Simulation summary

In experiments on CaTiO3 (Pnma), the volume is 11.18 Å³/atom (diffraction). According to DFT (LDA), cubic perovskite calcium titanium oxide has a V/N of 11.1 Å^3/atom.

At the DFT-PBE level, CrTi6C4Ge [P-6m2] (remark: doubtful) shows an average DOS within approximately ±0.4 eV of the Fermi level of 0.429 states/eV per atom and a largest local spin magnetic moment μ_spin of 2.506 Bohr magnetons.

At the DFT-PBE level, tetragonal SiGe [#119] shows a formation energy of 0.32 eV/atom.

According to DFT (LDA), monoclinic CdSnGe₂O₇ [#5] (-2% uniaxial strain along [100]) has a harmonic mean of the directional hole effective masses of 2.529 m₀.

At the BLYP level, tetragonal Fe₃Cu₃Sb₂ [#115] shows a magnetization M of 0.80 μ_B/atom.

In experiments on unstrained InS (orthorhombic, Pnnm), the electron mass is 0.4 m_e. At the DFT-PBE level, orthorhombic indium(II) sulfide [#58] (+2.4% biaxial strain in the (100) plane) shows an average electron effective mass of 0.40 m₀.

According to MS2, HfGeN2 [C2/m] has an average DOS within approximately ±0.2 eV of the Fermi level of 0.111 states/eV per atom.

At the DFT-PBEsol level, Y2Sc2GaN5 [R3m] shows a formation energy of -1.55 eV/atom.

According to r²SCAN+D3(BJ), hexagonal WVS₄ [#187] (+1% biaxial strain in the (0001) plane) has a magnetization M of 0.16 μ_B/atom.

At the DFT-PBE level, orthorhombic W₅GeSi₉ [#42] (-1.6% uniaxial strain along [010]) shows a V/N of 13.7 Å^3/atom.

According to MACE-MPA-0 (machine-learned potential), tetragonal CdIn₂SiO₆ [#123] has a lowest zone-center optical phonon frequency (negative if imaginary) of -368.9 1/cm.

At the DFT-PBEsol level, Al3GaP4 [P-43m] (-0.75% uniaxial strain along [001]) shows a mass density of 2.803 g/cc, a mean nearest-neighbour distance of 2.363 Å, a smallest first-neighbour distance of aluminum of 2.364 Å, a distance from Al to its farthest first-shell neighbor of 2.365 Å and a mean transverse strain ε_trans of 0.253 %.

According to DFT-r2SCAN, tetragonal YMn₂Ge₂C [#123] (spins alternating (001) planes) (remark: doubtful: it includes the strain energy of another functional's geometry) has an energy difference ΔE with respect to the ferromagnetically initialised state of -2.67 meV per Mn atom.

According to DFT-PBE, orthorhombic GeTiCSn [#25] (+0.5% biaxial strain in the (001) plane) has a V/N of 19.8 Å^3/atom.

According to DFT-PBEsol, rhombohedral InGa₃O₆ [#146] (-0.8% biaxial strain in the (0001) plane) has a V/N of 10.3 Å^3/atom.

At the PET-OMat-S (machine-learned potential) level, monoclinic TaNbNi₂Al₄ [#8] shows a bulk modulus K of 139 GPa.

At the DFT (LDA) level, τ-MnAl [P4/mmm] shows a bulk modulus K of 154 GPa.

According to PET-OMat-S (machine-learned potential), anti-CdI2-type disilver fluoride has an elastic constant C44 of 12.73 GPa, a Poisson's ratio (Hill) of 0.389, a longitudinal sound speed in the polycrystalline material of 3.532 km s⁻¹, a S-wave velocity of the polycrystalline material of 1.503 km s⁻¹ and a Debye temperature derived from elastic moduli of 203.0 K.

According to PET-OMat-S (machine-learned potential), orthorhombic GaB₃N₂P₂ [#38] (at 1.5 GPa) has a V/N of 10.5 Å^3/atom.

At the DFT (LDA) level, Mg2CdZn2O5 [R3m] (+2% uniaxial strain along [11-20], other dimensions held) shows an average electron effective mass of 0.20 m₀.

According to DFT-PBEsol, trigonal Ba₃O₂Se [#164] has a Debye temperature derived from elastic moduli of 256.1 K.

At the DFT-PBEsol level, orthorhombic TiMo [#67] shows a theoretical E_g of 0.00 eV.

At the vdW-DF2 level, monoclinic Pb₂ZrHfO₆ [#8] (on the lattice of Pb2ZrTiO6) (remark: doubtful) shows an average electron effective mass of 0.35 m₀.

According to rigid-ion Morse (force field), rhombohedral magnesium metastannate [#148] (R-3 order with 38% unlike pairs) has a V/N of 11.4 Å^3/atom.

At the PBE0@PBE level, trigonal GeSi₃O₈ [#143] (-1.5% biaxial strain in the (0001) plane) shows a theoretical minimum vertical band gap of 7.608 eV.

According to DFT (LDA), AlAgTe2 [P-421m] has a lowest zone-center optical phonon frequency (negative if imaginary) of -97.85 1/cm.

According to PBE+U, tetragonal Cu₂CdSnO₄ [#99] (remark: doubtful) has a largest local spin magnetic moment μ_spin of 0.605 Bohr magnetons.

At the DFT-PBE level, an ultrathin sheet of MnFeBr₄ (+4% uniaxial strain in its plane, at right angles to a shortest lattice vector, other dimensions held) shows a magnetization M of 1.50 μ_B/atom.

At the DFT-r2SCAN level, orthorhombic RuWO₅ [#51] (remark: doubtful) shows an average DOS within approximately ±0.4 eV of the Fermi level of 0.203 states/eV per atom.

At the GW (G₀W₀@PBE) level, trigonal Al₄Te₂SeS [#156] shows a theoretical minimum vertical band gap of 2.074 eV.

According to DFT-PBE, monoclinic barium bismuth oxide [#12] (-0.5% uniaxial strain along [010]) has a strain energy per atom of 0.179 meV per atom and an applied uniaxial stress (σ > 0 for tension) of -0.663 GPa.

According to SCAN, tetragonal Zr₃HfO₈ [#115] (+3% biaxial strain in the (110) plane) has a theoretical minimum vertical band gap of 4.655 eV.